Calculated properties

orthorhombic MnO2 (Pnnm, orthorhombic)
functional: PET-OMat-S (machine-learned potential)
mean atomic volume: 9.8 A^3/atom
experiment: MnO2 (P42/mnm): volume 9.25 Å³/atom (diffraction)

tetragonal Co2TaB2 (I4/mmm, tetragonal), -0.75% biaxial strain in the (110) plane
functional: TASK
density of states N(E) averaged over approximately EF ± 0.2 eV: 0.455 states/eV per atom

InAl2P2Sb (Cm)
functional: DFT-PBEsol
remark: doubtful
relative permittivity εr (electronic contribution, averaged over directions): 10.71
direction-averaged lattice contribution to the thermal conductivity at room temperature: 18.59 W m-1 K-1
average lattice thermal conductivity of the isotopically pure crystal at room temperature: 18.70 W m-1 K-1
n_avg (long-wavelength limit, mean over directions): 3.273

SnSb2Te4 (R-3m), +2.4% biaxial strain in the (0001) plane
functional: DFT (LDA)
lowest q = 0 optical phonon frequency ν_opt (minus sign if imaginary): 38.12 cm^-1

rhombohedral TiLa2SrO6 (R-3, rhombohedral)
functional: DFT-PBEsol
static k value: 40.7

rhombohedral SnSc2SrO6 (R3, rhombohedral), at 4 GPa
functional: DFT-PBEsol
mean atomic volume: 12.4 A^3/atom

Sc6Ir3Ni2Pd (Cmmm)
functional: DFT-PBEsol
bulk modulus B0: 148 GPa

rhombohedral In2Ga2P3Bi (R3m, rhombohedral)
functional: DFT-r2SCAN
remark: without LO-TO splitting
highest phonon wavenumber at q = 0 (without LO–TO splitting): 352 cm^-1